According to r2SCAN+D3(BJ)+SOC, In$_{3}$Ag$_{6}$Nb$_{2}$Ta (Cmmm, #65) has a V/N of 18 Å³ per atom. At the LDA level, rutile TiO2 (P42/mnm) shows a V/N of 10 Å³ per atom. Measurements on it find a volume of 10.41 Å³/atom (diffraction). According to MACE-MPA-0 (machine-learned potential), AlCuNiTa (F$\bar{4}$3m, #216) has a V/N of 14 Å³ per atom. At the LDA level, laitakarite (Bi$_{4}$Se$_{3}$) shows a V/N of 29 Å³ per atom. In experiments on it, the volume is 30.08 Å³/atom (diffraction). According to PBEsol, PdCsBr$_{3}$ (C2/m, #12) ((100)-plane biaxial strain: +4.5%) has a V/N of 37 Å³ per atom. According to HSE06, ZnIn$_{5}$ (Cmmm, #65) has a V/N of 25 Å³ per atom. According to GFN1-xTB (tight binding), Al$_{2}$Ga$_{2}$P$_{3}$Sb (R3m, #160) has a V/N of 23 Å³ per atom. According to PBEsol, CdZn3Se2Te2 (Cm) (+1.2% biaxial strain in the (001) plane) has a V/N of 27 Å³ per atom. At the r2SCAN level, NaK$_{2}$RbBr$_{4}$ (P2/m, #10) shows a V/N of 35 Å³ per atom. According to r2SCAN+rVV10, Ta$_{2}$Ti$_{2}$CrVC$_{6}$ (C2, #5) (remark: doubtful) has a V/N of 10 Å³ per atom. According to LDA, Ir$_{2}$MoMg (P4/mmm, #123) has a V/N of 14 Å³ per atom. According to HSE06, InCu$_{2}$LaO$_{4}$ (P$\bar{3}$m1, #164) has a V/N of 16 Å³ per atom. At the r2SCAN+D3(BJ) level, elemental fluorine (F) (Fmmm, #69) (under 1 GPa) (remark: doubtful: two programs disagree under rVV10) shows a V/N of 13 Å³ per atom. At the PET-OMat-S (machine-learned potential) level, yttrium orthoniobate (YNbO$_{4}$) (P2/c, #13) shows a V/N of 13 Å³ per atom. When YNbO4 (C2/c) is measured, the volume is 12.22 Å³/atom (diffraction). At the r2SCAN level, Ni$_{6}$ScP$_{4}$ (P$\bar{6}$m2, #187) shows a V/N of 12 Å³ per atom. According to r2SCAN, Cu$_{2}$ZrSr (P4/mmm, #123) has a V/N of 21 Å³ per atom.